Computed values

r²SCAN predicts that cubic CuS (#216) has a volume per atom of 17.2 Å^3/atom. In experiments on CuS (P63/mmc), the volume is 16.96 Å³/atom (295 K, diffraction). r²SCAN predicts that cubic TmAg2Zn (#225) (remark: 4f moments left out) has a net spin moment of 0.00 Bohr magnetons per atom. r²SCAN predicts that hexagonal Li2MgSi (#187) has a ΔEf of -0.25 eV atom⁻¹. r2SCAN+rVV10 gives orthorhombic YSI (#59) a ΔEf of -2.08 eV atom⁻¹. r²SCAN predicts that tetragonal K3Nb(O2)4 (#121) has a net spin moment of 0.00 Bohr magnetons per atom. r²SCAN gives tetragonal TlHgInTe4 (#82) a density ρ of 6.68 g cm⁻³, a formation energy with respect to competing phases of 50 meV atom⁻¹ and an energy of cohesion of 2.29 eV atom⁻¹. HSE gives monoclinic TaO2 (#14) a theoretical Eg^dir of 1.37 eV. Experiment gives TaO2 (P42/mnm) a band gap of 0.3 eV (film, spectroscopic ellipsometry). r²SCAN predicts that monoclinic Ca2Pd2Al (#15) has a ΔEf of -0.79 eV atom⁻¹.